DFT results

- CrW3C2N2 (Fmm2), neutral Cr-on-W antisite (next to 4 C and 2 N), under -2.4% of biaxial strain in the (001) plane (on the ordered crystal's own axes), 24-atom cell, from the pure elements: MACE-MPA-0 (machine-learned potential) formation energy -0.53 eV
- (100) ordered TiGe0.5Si1.5 surface (C2), 4.2 Å film: DFT (PBE) mean distance to the nearest neighbour 2.471 Å, distance between the film's outermost nuclei 2.516 Å, shortest distance between two atoms 2.419 Å
- Hf3Se4Te2 (P-3m1), S atom occupying a Te lattice site, 1 in 8: DFT-LDA (remark: doubtful: it includes the strain energy of another functional's geometry) substitution energy -1.53 eV
- SiC7 (P-42m), B atom occupying a Si lattice site, under -1% of biaxial strain in the (001) plane, 1 in 4: DFT (PBE) lattice constant a 3.773 Å, lattice constant c 3.756 Å, mean distance from the doped site to its 4 nearest neighbours 1.605 Å, change in volume per atom -1.861 %
- Nb2VSnO8 (Imm2): SevenNet-0 (machine-learned potential) shear modulus (Hill average) 59.16 GPa, Young's modulus (Hill average) 156.2 GPa, highest zone-centre vibration of the computed cell 681.0 cm⁻¹, Poisson's ratio (Hill average) 0.320, longitudinal speed of sound in a polycrystal 6.393 km/s, transverse speed of sound in a polycrystal 3.288 km/s
- C15 ZrMo2: DFT (r2SCAN) density of states within about 0.4 eV of the Fermi level 0.561 states/eV per atom
- Ge3N4 (I-43d), O substituting for N, 1 in 16: DFT (PBEsol) lattice constant a 6.848 Å, mean distance from the doped site to its 3 nearest neighbours 1.932 Å, change in volume per atom 1.780 %
- rhombohedral molybdenum disulfide, atomically thin sheet, 3 layers: PBE+rVV10L computed smallest direct gap 1.638 eV
- (010) In2GaAlAs3P surface (Cm), 10.3 Å film: r2SCAN+D3(BJ) ionization potential 5.34 eV
- α′-Ag3In (Pm-3m), (111) surface, 7.2 Å film: DFT (PBEsol) work function 4.54 eV
- MoTaS2Se2 (P-6m2), As atom occupying a S lattice site, 1 in 8: PBE+D3(BJ) substitution energy 2.35 eV
- (11-20) wurtzite gallium phosphide surface (P63mc), 5.7 Å film: WC computed smallest direct gap 1.463 eV [observed: GaP (P63mc): band gap = 2.19 eV (nanostructure, film, 10 K, photoluminescence excitation)]